Calculated properties

Task: estimate the HSE06 result for NiAs-type IrSn (at 12 GPa).
Answer: atomic volume 18.2 Å³ per atom
Measurements on IrSn (P63/mmc) at ambient pressure find a volume of 19.05 Å³/atom (diffraction).

Task: estimate the HSE12s result for Nb$_{3}$Mo$_{2}$CrC$_{2}$N$_{4}$ (Cm, monoclinic).
Answer: atomic volume 10.1 Å³ per atom

Q: What does PET-OMat-S (machine-learned potential) give for Zr$_{4}$Ir$_{2}$Co (R-3m, rhombohedral) (+2% biaxial strain in the (0001) plane)?
A: The atomic volume is 19.6 Å³ per atom.

Task: estimate the LDA result for B2 TiAu (Pm-3m) (at 7.5 GPa).
Answer: atomic volume 15.6 Å³ per atom
In experiments on TiAu (Pm-3m) at ambient pressure, the volume is 17.23 Å³/atom (diffraction).

Q: What does PBEsol give for SrReF$_{6}$ (R-3m, rhombohedral)?
A: The atomic volume is 13.5 Å³ per atom.

Q: What does PET-OMAD-S (machine-learned potential) give for Ag$_{6}$BiPS$_{6}$ (R3, rhombohedral)?
A: The atomic volume is 21.0 Å³ per atom.

Task: estimate the PBEsol result for NbWOs$_{6}$ (P-3m1, trigonal).
Answer: atomic volume 14.5 Å³ per atom

Task: estimate the PBEsol result for LiFeF$_{6}$ (R-3, rhombohedral).
Answer: atomic volume 13.5 Å³ per atom